rev-vdW-DF2+SOC gives As1 Co3 Te4 (space group I-42m) a net magnetization of 0.5 μB/atom.
Measurements on Y3GaO6 (Cmc21) at ambient pressure find a band gap of 5.49 eV (powder, UV-visible absorption). HLE17 predicts that Y3GaO6 (space group Cmc21) (at 12 GPa) has a calculated direct gap Eg,dir of 5.211 eV.
In experiments on unstrained BeTe (F-43m), the band gap is 2.8 eV (indirect). DFT (LDA) gives BeTe (space group F-43m) (+0.75% shear strain between [110] and [001]) a calculated electronic band gap of 1.9 eV.
DFT-PBEsol gives As1 Ga5 P1 Sb3 (space group R3m) (+0.8% biaxial strain parallel to (10-10)) (remark: without LO-TO splitting) a top zone-centre optical mode of 333 cm^-1.
optB88-vdW predicts that half-Heusler TiCoSb (under uniaxial strain of -2% in the [110] direction) has an E_strained − E_unstrained of 3.901 meV per atom and an applied uniaxial stress (σ > 0 for tension) of -3.636 GPa.
DFT-PBEsol gives AgPdH3 (space group P63/mmc) (on the lattice of KPdH3) a mean nearest-neighbor separation of 2.000 Å and a mean distance d_avg of the 6 nearest atoms from the Ag site of 2.854 Å.
DFT-r2SCAN predicts that Ag1 Ga1 Hg2 S4 (space group I-42m) (remark: without LO-TO splitting) has a top zone-centre optical mode of 332 cm^-1.
Measurements on Rh1 Sn2 (I4/mcm) find a volume of 19.37 Å³/atom (diffraction). vdW-DF-cx gives Rh1 Sn2 (space group Fm-3m) an atomic volume of 21 Å³ per atom.
DFT-PBEsol gives As3 Bi1 Cd2 Sn2 (space group C2) a mass per unit volume of 6.200 g/cm³, a mean nearest-neighbor separation of 2.659 Å, a lattice parameter a of 13.77 Å, a b lattice parameter of 6.190 Å, a lattice constant c of 6.305 Å and an angle between the a and c axes of the conventional cell of 116.7 deg.
DFT-PBEsol predicts that Al4 Cu1 Mg1 (space group C2/m) has an atomic volume of 16 Å³ per atom.
LAK gives CuAgIn4 (space group P4/mmm) an electronic DOS in a window of about ±0.2 eV centered on the Fermi energy of 0.327 states/eV per atom.
DFT-r2SCAN predicts that N2 Ti1 Zn1 (space group I-42d) (+2.25% shear, axes [001] and [100]) (remark: without LO-TO splitting) has a top zone-centre optical mode of 772 cm^-1.
DFT-HSE06 predicts that BeHgZnSe3 (space group Imm2) (remark: without LO-TO splitting) has a top zone-centre optical mode of 494 cm^-1.
PET-MAD-S 1.6+D3(BJ) (machine-learned potential) predicts that Al1 Ga4 N5 (space group R3m) has a second-order elastic constant C44 of 99.12 GPa, a ν (Hill average) of 0.254, an empirical-model Hv of 17.43 GPa, a polycrystalline P-wave velocity of 7.887 km s⁻¹, a speed of sound (shear waves, polycrystal) of 4.528 km s⁻¹ and a Debye temperature ΘD from the average sound velocity of 671.5 K.
DFT-PBEsol gives Co1 Ru1 Si3 V1 (space group R3m) (-1% biaxial strain parallel to (0001)) (remark: without LO-TO splitting) a top zone-centre optical mode of 377 cm^-1.
r2SCAN+rVV10 predicts that Ge1 In1 Sb1 Se4 (space group R3m) (+2.25% shear, axes [11-20] and [0001]) has a lowest zone-centre optic mode frequency (negative when imaginary) of 34.14 cm^-1.
PET-OMAD-S (machine-learned potential) predicts that Cs1 Na1 Se4 Y2 (space group P-6m2) has an atomic volume of 28 Å³ per atom.
optPBE-vdW gives S3 Se2 Te1 Ti3 (space group P3m1) an electronic DOS in a window of about ±0.2 eV centered on the Fermi energy of 0.352 states/eV per atom.
OFR2 gives Al1 Cu1 Ga1 Ru1 (space group F-43m) an E_f of -0.3 eV/atom.
DFT-HSE06 gives Al1 Cu1 Se2 (space group P4_2/m) (+0.75% biaxial strain parallel to (001)) an out-of-plane strain normal to (001) of -0.055 %.
DFT-r2SCAN predicts that Al2 Li1 Nb1 O6 (space group R3) has a hole effective mass (harmonic mean over directions) of 2.298 m_e.
DFT-HSE06 predicts that Co3Ge (space group I4/mmm) (remark: doubtful; without LO-TO splitting) has a top zone-centre optical mode of 373 cm^-1.
DFT-r2SCAN gives β-Sn (space group I4_1/amd) an electronic DOS in a window of about ±0.2 eV centered on the Fermi energy of 0.444 states/eV per atom and an average band velocity magnitude at EF of 13.21 10⁵ m/s.
DFT-HSE06 gives Al2 Mg2 Mn1 Ru1 (space group Cmmm) an electronic DOS in a window of about ±0.4 eV centered on the Fermi energy of 0.367 states/eV per atom, a spin polarization near EF of -21.32 % and a largest atomic spin magnetic moment of 3.971 μB.